Formula	Symmetry	Method	Bulk modulus [GPa]	experiment
Ti3Mn4Co5Ge4	R3m	r2SCAN	169	-
Bi2Si2O7	P21/c	r2SCAN	47	-
ThGe	Cmcm	r2SCAN	84	-
Cu3ZrTeI5	P31	r²SCAN+rVV10	21	-
RuIr3GaGe3	R3	r²SCAN+rVV10	142	-
Na2LiMg2In3	P-4m2	r2SCAN	33	-
WSeS (tungsten sulfide selenide)	Pnnm	r²SCAN+D4	53	-
Sr2Ti3O8	Cmm2	r2SCAN	141	-
LiAlSi3As4	Pmc21	r²SCAN+rVV10	40	-
Al2WCN2	P3m1	r2SCAN	254	-
Y3Sb5O12	I-43m	r2SCAN	72	-
Cs2CoReO6	P1	r²SCAN+U	18	-
SrTaS3	Pnma	PBEsol	68	-
gamma′-Fe4N	Pm-3m	r2SCAN	203	bulk modulus = 155 GPa (high-pressure X-ray diffraction at room temperature)
CuTeSeBr	P21/c	r²SCAN+rVV10	22	-
Pd5Al3	Pbam	r2SCAN	175	-
Ca2H2Te	I4/mmm	r2SCAN	45	-
Bi2SiTeO8	P-1	r²SCAN+rVV10	142	-
YAuGa6	P4/mmm	r2SCAN	85	-
nickelskutterudite (NiAs3)	Im-3	r2SCAN	104	-
CaHf3S6	I41/amd	r²SCAN+rVV10	66	-
Pd5Zn2In2	P4/mmm	r2SCAN	148	-
HfTaW3Re	R3m	PBEsol	265	-
Na3LaN	P4/nmm	r2SCAN	17	-
AlS (aluminium monosulfide)	Imm2	r2SCAN	35	-
Y3InTe6	Cmc21	r2SCAN	42	-
Cu4Mo5O17	P-1	r2SCAN	86	-
Ru3OsSi4	R-3m	r2SCAN	290	-
LaOI (lanthanum oxide iodide)	P4/nmm	r2SCAN	23	-
Mo3Si4As4Se2S6	Cm	r2SCAN	29	-
BeGeAs2	Pmc21	r2SCAN	77	-
TiTa2O7	C2/m	r²SCAN+U	184	-